* RbGaPH in P3m1: DFT-LDA mean electron mass 0.13 m_e
* monoclinic SnCd<sub>3</sub>K<sub>2</sub>P<sub>4</sub> in Cm, (0 1 0) facet, t<sub>film</sub> = 4.3 Å: HSE06 hybrid DFT (remark: doubtful: it includes the strain energy of another functional's geometry) surface energy 0.5 J/m2
* Zr2CuZn6 in P-3m1, (10-10) surface, 9.3 Å film: BEEF-vdW density of states within about 0.2 eV of the Fermi level 0.624 states/eV per atom
* LaTaN2O in Fmm2: HSE06 hybrid DFT computed widest gap near the Fermi level 1.880 eV, computed gap between filled and empty levels 1.880 eV; vs measured: LaTaN2O (C2/m): band gap 1.99 eV (powder, diffuse reflectance)
* rhombohedral Pt<sub>3</sub>RhSc<sub>3</sub> in R-3: r2SCAN meta-GGA density of states within about 0.4 eV of the Fermi level 0.467 states/eV per atom
* tetragonal Al<sub>3</sub>PtFeMn in I4/mmm: DFT (PBEsol) computed band gap 0.0 eV
* orthorhombic Mo<sub>2</sub>Zr<sub>3</sub>HfSi<sub>4</sub> in Amm2: PET-MAD-S 1.6 (machine-learned potential) energy of formation -0.9 eV/atom
* rhombohedral PbLiNaGeCl<sub>6</sub> in R3: vdW-DF3-opt2 volume 25 Å³/atom
* hexagonal AuYSi in P-62m: HSE06 hybrid DFT density of states within about 0.2 eV of the Fermi level 0.130 states/eV per atom
* YPd2Sn in Fm-3m, (110) surface, 4.7 Å film: mBEEF (remark: doubtful) density of states within about 0.2 eV of the Fermi level 0.530 states/eV per atom
* hexagonal CuZr<sub>5</sub>Sb<sub>3</sub> in P6<sub>3</sub>/mcm, neutral antisite Sb on the Cu sublattice, supercell of 36 atoms: r²SCAN+D3(BJ)+SOC density of states within about 0.4 eV of the Fermi level 0.499 states/eV per atom
* orthorhombic VBaO<sub>2</sub>H in Pmmm, N incorporated on the O sublattice, 1-in-12 replacement: DFT (PBEsol) density of states within about 0.4 eV of the Fermi level 0.397 states/eV per atom, spin polarisation near the Fermi level 49.16 %, net spin moment of the cell 10.22 μB, largest spin moment on one atom 1.420 μB